Calculations on a nanosheet of InGeS3 (No. 12) (1 ML) with MS-PBEl (remark: doubtful: it includes the strain energy of another functional's geometry) yield a formation enthalpy of -0.33 eV atom⁻¹.
With r²SCAN+rVV10, we obtain for a neutral oxygen monovacancy (6-fold site) in Mg6SiO8 (No. 225) (60-atom host supercell, chemical potentials taken from the elemental phases) (remark: doubtful: it includes the strain energy of another functional's geometry) an E_f of 7.61 eV.
With HISS, we obtain for the (10-10) surface of WNi2 (No. 191) (14.0 Å thick) an electron work function of 4.88 eV.
Calculations on In4Sn4BiSb3 (P-43m) with PET-OMat-S (machine-learned potential) yield a formation enthalpy of 0.14 eV atom⁻¹.
With PBEsol, we obtain for Sc5Si2Te2 (No. 64) (remark: without LO-TO splitting) a highest-frequency Γ mode without LO–TO splitting of 318 cm-1.
With N12, we obtain for cadmium incorporated on the zinc sublattice in Cu2ZnSiSTe3 (No. 8) (substituted fraction x = 1/4) a ΔE_sub of 0.10 eV.
Calculations on a nanosheet of ordered GeS0.25Se0.75 with HLE17 yield an electron affinity of 4.13 eV.
With HSE06, we obtain for a neutral osmium monovacancy in cubic Laves phase ThOs2 (Os-rich limit, 24-atom supercell) (remark: doubtful: it includes the strain energy of another functional's geometry) an E_f of 2.06 eV.
With r2SCAN, we obtain for the (110) surface of Sc2PdCu (P4/mmm) (9.2 Å film) an electron work function of 3.51 eV.
With PBEsol, we obtain for the (0001) surface of CrRh2 (No. 194) (6.4 Å thick) a N(E) within ~0.2 eV of E_F of 0.687 states/eV per atom.
Calculations on the (110) surface of Y2AuP2O (No. 12) (7.7 Å thick) with HSE06 yield a calculated lowest direct bandgap of 0.978 eV.
Calculations on ruthenium incorporated on the iron sublattice in La2FeIr3P4 (No. 115) (substituted fraction x = 1/4) with PBEsol yield a cell length a of 4.149 Å, a cell length c of 9.497 Å, an average bond length at the dopant site (4 nearest neighbors) of 2.482 Å and a change in average atomic volume of 0.477 %.
With PBEsol, we obtain for MgLi2SiSe4 (No. 121) a B_0 of 38 GPa.
Calculations on ordered CdSnP1.5As0.5 (No. 5) with PBEsol yield a B_0 of 62 GPa.
With PBEsol, we obtain for the (110) surface of ordered ScAs0.5Sb0.5 (No. 123) (16.9 Å thick) a calculated energy band gap of 0.00 eV.
Calculations on a neutral Ir vacancy in Ta2NbIr (P42/mmc) (32-atom cell) with HISS yield a N(E) within ~0.4 eV of E_F of 0.486 states/eV per atom.
With HSE06, we obtain for nitrogen incorporated on the carbon sublattice in Mn2FeGaC (No. 10) (substituted fraction x = 1/6) a N(E) within ~0.4 eV of E_F of 0.283 states/eV per atom, a spin polarization near E_F of -1.37 %, a total magnetization of the cell of 56.09 μB and a maximum atom-resolved spin moment of 3.487 μB.
Calculations on alpha-HfSb2 with r2SCAN yield a cell length a of 9.939 Å, a b of 15.04 Å, a cell length c of 3.901 Å, a density of 9.614 g/cm³, an average nearest-neighbour interatomic distance of 2.960 Å and a minimum atomic pair distance r_min of 2.920 Å. As measured, it has a = 9.978, b = 14.989, c = 3.851 Å (diffraction, on the paper's own axes).
With MACE-MPA-0+D3(BJ) (machine-learned potential), we obtain for the (11-20) surface of ordered Na0.5Li0.5BeP (No. 164) (5.5 Å thick) a surface energy γ of 1.21 J/m².
With r2SCAN, we obtain for the (10-10) surface of In5AlAs6 (No. 157) (19.1 Å thick) a surface energy γ of 0.53 J/m².
With GAM, we obtain for the (101) surface of Ir5ZnAl4 (No. 123) (11.7 Å thick) (remark: doubtful: it includes the strain energy of another functional's geometry) a surface energy γ of 3.24 J/m².
With v2-sregTM, we obtain for the (11-20) surface of AlB3P2As2 (No. 156) (8.4 Å thick) a VBM depth below vacuum of 5.05 eV.
Calculations on tellurium incorporated on the selenium sublattice (site 7 of 7) in Sn3PtSSe7 (No. 1) (substituted fraction x = 1/14) with SG4 (remark: doubtful: it includes the strain energy of another functional's geometry) yield a ΔE_sub of 0.61 eV.
With r²SCAN+D3(BJ), we obtain for a neutral selenium monovacancy (site 1 of 7) in ordered W0.5Mo0.5S0.25Se1.75 (No. 156) (36-atom host supercell, chemical potentials taken from the elemental phases) an E_f of 3.20 eV.
Calculations on a sheet of ZrNiBi (Cmcm) (1 layer) with HSE06+D3(BJ) (remark: doubtful: it includes the strain energy of another functional's geometry) yield a formation enthalpy of -0.28 eV atom⁻¹.
Calculations on NiCO5 (No. 1) with rVV10 yield a lowest zone-center optical phonon frequency (negative if imaginary) of 87.08 cm-1.
Calculations on selenium incorporated on the arsenic sublattice in K2CaMgAs2 (No. 115) (substituted fraction x = 1/8) with PBEsol yield a ΔE_sub of -0.43 eV.
With PBEsol, we obtain for a neutral iron monovacancy in Fe3GaSn2 (No. 191) (36-atom host supercell, chemical potentials taken from the elemental phases) (remark: doubtful) an E_f of 1.38 eV.
Calculations on silicon incorporated on the titanium sublattice in cubic SrTiO3 (No. 221) (substituted fraction x = 1/8) with HSE06 yield a calculated largest gap near E_F of 3.287 eV and a calculated HOMO-LUMO energy gap ΔE_HL of 3.287 eV. When undoped SrTiO3 (cubic perovskite, Pm-3m) is measured, the band gap is 3.2 eV.
With r²SCANh, we obtain for a neutral Fe vacancy in K2FeO6I (Fm-3m) (40-atom cell) (remark: not the ground state) a calculated HOMO-LUMO energy gap ΔE_HL of 0.000 eV, a total magnetization of the cell of 18 μB and a maximum atom-resolved spin moment of 4.124 μB.
Calculations on Ti6Cu4InPb5 (Amm2) with HISS yield a calculated energy band gap of 0.00 eV.
With r2SCAN, we obtain for the (10-10) surface of NiCu5 (No. 164) (4.3 Å thick) a surface energy γ of 1.92 J/m².